First-principles data

Calculations on Al6As5Sb [C222, #21] with DFT (r2SCAN) yield a ΔHf of -0.6 eV atom⁻¹.
With DFT-PBEsol, we obtain for SrCu2O4 [I41/a] (remark: doubtful) a direction-averaged optical dielectric constant of 9.285, a Tr(κL)/3 at 300 K of 12.22 W m-1 K-1, a lattice contribution to the thermal conductivity normal to the c axis at 300 K of 12.02 W m-1 K-1, a c-axis κ_lat at 300 K of 12.63 W m-1 K-1, a directionally averaged lattice thermal conductivity at 300 K without isotope scattering of 12.29 W m-1 K-1 and an orientationally averaged refractive index in the long-wavelength limit of 3.047.
Calculations on Rb2GeCl2Br4 [C2/m, #12] with DFT (r2SCAN) yield a mean Ge-site bond distance (CN = 6) of 2.436 Å.
Calculations on VRuCo2 [P4/mmm] with DFT-PBEsol yield a lattice constant a of 3.555 Å, a lattice constant c of 3.606 Å, a calculated density of 9.832 g cm⁻³ and an average nearest-neighbor distance ⟨dNN⟩ of 2.514 Å.
With DFT-PBEsol, we obtain for CaCu2 [Imma, #74] a bulk modulus B of 67 GPa.
Calculations on Ba2CdB2O6 [C2/m] with DFT-PBEsol yield a ΔHf of -2.5 eV atom⁻¹.
With PET-OMat-S (machine-learned potential), we obtain for Ru2Rh4InGa5 [I4/mmm] a ΔHf of -0.5 eV atom⁻¹.
Calculations on Li6Ag2B [Fm-3m] with BEEF-vdW yield a mean density of states in a window of roughly ±0.2 eV centred on EF of 0.422 states/eV per atom.
With DFT-PBEsol, we obtain for CaMg2As2 [P-3m1, #164] a cell volume per atom of 23 Å³/atom. As measured, it has a volume of 23.26 Å³/atom (diffraction).
With DFT-PBEsol, we obtain for MgZnSe2 [P-4m2, #115] (+0.75% biaxial strain in the (001) plane) a strain energy of 0.358 meV atom⁻¹ and an average of the two in-plane principal stresses (tension taken as positive) of 0.431 GPa.
Calculations on CaIn2As2 [R-3m, #166] with r2SCAN0 yield a computed bandgap energy of 1.1 eV.
With DFT (r2SCAN), we obtain for BaAg2PtAu [I4mm, #107] a mean density of states in a window of roughly ±0.2 eV centred on EF of 0.320 states/eV per atom, a ħω_p (directional average) of 4.401 eV, a Drude plasma frequency for light polarized in the basal plane of 3.976 eV, an unscreened plasma frequency along c of 5.147 eV, a ρ × λ (directional average) of 19.34 10⁻¹⁶ Ω m² and an ab-plane ρ × λ of 25.04 10⁻¹⁶ Ω m².